DFT results

GGA-PBEsol run on BaSrZr2O6 (P4/mmm) finished: volume per atom = 14.4 Å3/atom
rev-vdW-DF2 run on orthorhombic ordered GeS0.5Se0.5 (Pmn2_1), neutral antisite S on the Se sublattice, +2.4% biaxial strain in the (010) plane of the ordered structure, 32-atom supercell finished: mean radial shift ⟨Δr⟩ of the defect's first neighbours (negative if inward) = -0.090 angstrom, maximum host-atom displacement = 0.102 angstrom
GGA-PBEsol run on beta-silicon nitride (P6_3/m), C atom occupying a N lattice site (site 1 of 2), doped with 12.5% carbon finished: lattice parameter a = 7.763 angstrom, unit-cell edge length c = 2.884 angstrom, ⟨d_NN⟩ (dopant site, 3-fold coordination) = 1.837 angstrom, ΔV_atom/V_atom = 2.642 %
GGA-PBE run on monoclinic yttrium tantalate (YTaO4) (P2_1), (001) surface plane, t_film = 10.8 Å finished: surface energy = 1.67 J/m2
LDA run on orthorhombic Ge2 Si2 Ti1 V1 (F222) finished: density of states within about 0.4 eV of the Fermi energy = 0.398 states/eV per atom
rev-vdW-DF2 run on copper monotelluride (CuTe), P atom occupying a Te lattice site in a sheet, doped with 25% phosphorus (remark: doubtful) finished: work function Φ = 4.85 eV
PET-OMAD-S (machine-learned potential) run on rhombohedral C1 Si3 (R3m), As atom occupying a Si lattice site (next to 3 C), substitution level 1/21 finished: substitution energy = 1.70 eV
PET-OMAD-S (machine-learned potential) run on C14 Laves phase TaCo2 finished: volume per atom = 12.2 Å3/atom; vs experiment: TaCo2 (Fd-3m): volume 12.59 Å³/atom (diffraction)
HSE run on Hf2 Mo1 Se4 Te4 Zr1, nanosheet (remark: doubtful: this k-mesh is coarse for a metal) finished: work function Φ = 4.78 eV
PW91 run on WSSe (P-3m1), sheet, 1 layer (remark: doubtful) finished: EA = 3.16 eV
LDA run on magnesium oxide (MgO), (110) surface plane, t_film = 6.0 Å finished: EA = 3.14 eV; vs experiment: MgO (Fm-3m): electron affinity 1 eV
r²SCAN+rVV10 run on monoclinic Ge1 S3 Se3 Sn2 (Cm), nanosheet, layer count 1 finished: energy of cleavage = 0.28 J/m2
LAK run on hexagonal Cs1 In1 O2(11-20) slab (P6_3/mmc), t_film = 6.8 Å finished: EA = 1.77 eV
GGA-PBE run on monoclinic ordered In0.25Ga0.75As0.5Sb0.5 (Cm) (remark: doubtful: it includes the strain energy of another functional's geometry) finished: ΔE_f = -0.20 eV atom⁻¹
GGA-PBEsol run on ScInGa2O6 (P-3m1), (10-10) surface, 11.5 Å film finished: surface energy = 1.03 J/m2
MACE-MPA-0+D3(BJ) (machine-learned potential) run on rhombohedral Ga1 O3 Sc1 (R3c) finished: Hill-averaged shear modulus G_H = 78.51 GPa, Young's modulus (Voigt–Reuss–Hill average) = 205.4 GPa, C11 = 319.5 GPa, C12 = 160.0 GPa, C13 = 109.8 GPa, C33 = 242.2 GPa
GGA-PBEsol run on orthorhombic Mg2 O3 Zn1 (Immm), neutral vacancy on the O sublattice (site 2 of 2), +1.5% biaxial strain in the (001) plane (cubic {110}), 30-atom supercell finished: mean radial shift ⟨Δr⟩ of the defect's first neighbours (negative if inward) = -0.040 angstrom, maximum host-atom displacement = 0.333 angstrom
LDA run on ZrTiN2 (R-3m), (11-20) surface, 9.3 Å film finished: surface energy = 2.99 J/m2
GGA-PBE run on CdZnTe2 (R3m), (11-20) surface, 6.8 Å film finished: computed electronic band gap = 1.56 eV
GGA-PBE run on orthorhombic Bi1 I2 Sb1 Se2 (Pmc2_1), nanosheet, layer count 1 finished: EA = 4.47 eV
revTPSS run on rhombohedral Al1 C1 In1 Te1(11-20) slab (R3m), t_film = 7.7 Å finished: valence band maximum below the vacuum level = 4.89 eV
PET-MAD-S 1.6+D3(BJ) (machine-learned potential) run on orthorhombic ordered TiNCl0.5Br0.5 (Pmm2), nanosheet, 3-layer stack finished: energy of cleavage = 0.30 J/m2
LDA+SOC run on rhombohedral Bi1 S1 Sb1 Te2 (R3m), nanosheet, 2-layer stack (remark: doubtful: the gap is so narrow that the bands may be crossed or inverted) finished: computed direct gap E_g,dir = 0.160 eV
HSE06@PBE run on monoclinic Cl6 Lu1 Y1 (C2), nanosheet, 4-layer stack finished: EA = 2.83 eV